When spinel Sn3N4 (space group Fd-3m) is calculated with PBE0, the formation energy is 0.22 eV atom⁻¹.
When Lu5Si3 (space group P63/mcm) is calculated with HSE06, the formation energy is -0.75 eV atom⁻¹.
We ran G0W0 from PBE on CaZn2P2 (space group P-3m1) (on the r2SCAN structure) and found that its theoretical smallest valence-to-conduction band separation at the same k-point is 1.84 eV.
We ran RPBE on rutile MgF2 and found that its mean atomic volume is 11.9 Å^3/atom. In experiments on it, the volume is 10.87 Å³/atom (diffraction).
When Cu12Sb4S13 tetrahedrite is calculated with BLYP, the bulk modulus B0 is 47 GPa. In experiments on it, the bulk modulus is 56.4 GPa (cubic tetrahedrite, low-pressure region, synchrotron X-ray diffraction in diamond anvil cell).
When Ca2Ge (space group Pnma) is calculated with PBE+D3, the theoretical smallest valence-to-conduction band separation at the same k-point is 0.18 eV.
We ran r2SCAN+D4 on GaSb and found that its zone-centre transverse optical phonon frequency is 227 cm-1. As measured, it has a zone-centre TO phonon of 231 cm⁻¹ (zincblende, single crystal, 300 K, Raman scattering).
When Sc2Co (space group I4/mcm) is calculated with HSE06, the Sc spin moment is 0.45 μB and the Co spin moment is 1.70 μB.
When orthorhombic PbCl2 (cell and ions relaxed in r2SCAN+rVV10) is calculated with HSE06, the theoretical energy gap is 4.82 eV. In the lab, it shows a band gap of 4.88 eV (orthorhombic, 298 K).
We ran revPBE on K2B4O7 (space group P-1) and found that its formation energy is -2.27 eV atom⁻¹. When K2B4O7 (phase not stated) is measured, the formation enthalpy is -3326.3 kJ/mol, or -2.6519 eV/atom (298 K).
When LuNiC2 (space group Amm2) is calculated with PBE+D3, the longitudinal acoustic velocity (vL) is 5.81 km/s, the shear sound velocity is 3.38 km/s and the characteristic Debye temperature Θ is 493 K. In experiments on LuNiC2 (monoclinic CDW superstructure, Cm), the Debye temperature is 500 K (single crystal, calorimetric, low temperature specific heat).
When SbF3 (space group Ama2) is calculated with LAK, the lattice parameter a is 7.336 Å, the b is 7.409 Å and the c-axis length is 4.748 Å. When it is measured, a = 7.26, b = 7.46, c = 4.95 Å (single crystal, single-crystal diffraction, on the paper's own axes).